Calculated properties

| Formula | Space group | Theory | Remark | Result | lab value |
|---|---|---|---|---|---|
| Rb₂Ni(SO₄)₂·6H₂O Tutton salt | - | DFT-r2SCAN | the magnetic order is undecided | magnetic moment per atom 0.06 μB per atom | - |
| KBa₅Hf₄RuTcO₁₈ | P2/m, monoclinic | DFT-r2SCAN | - | shear modulus μ 108 GPa; Young's modulus (Y) 268 GPa | - |
| Sn₅C | P1̄, triclinic | DFT-r2SCAN | - | volume 27.7 A^3/atom | - |
| AlMo₃O₆ | R3̄, rhombohedral | DFT-r2SCAN | - | theoretical density 6.76 g cm⁻³; E_coh 5.95 eV/atom; D(EF) 0.036 per eV per atom | - |
| Cu₂RuO₅ | P1, triclinic | DFT-r2SCAN | - | volume 10.2 A^3/atom | - |
| Bi₂O₃ | I4̄3d, cubic | DFT-r2SCAN | - | volume 21.9 A^3/atom | Bi2O3 (P-421c): volume = 16.91 Å³/atom (diffraction) |
| In3Ti2N5 | P-3 | DFT-r2SCAN | the magnetic order is undecided | magnetic moment per atom 0.01 μB per atom | - |
| Ba₃Zn₃Bi₄ | C2/c, monoclinic | DFT-r2SCAN | - | ΔHf -0.70 eV/atom | - |
| GaMoO₂ | P2₁/m, monoclinic | DFT-r2SCAN | - | ΔHf -1.61 eV/atom | - |
| Mg₅B₂ | I4/mcm, tetragonal | DFT-r2SCAN | - | ΔHf 0.20 eV/atom | - |
| MnO₂ | P3̄1m, trigonal | DFT-r2SCAN | - | computed band gap 0.92 eV | MnO2 (β, P42/mnm): band gap = 0.26 eV |
| Ta₆ReAu | Pm3̄, cubic | DFT-r2SCAN | - | incompressibility 237 GPa | - |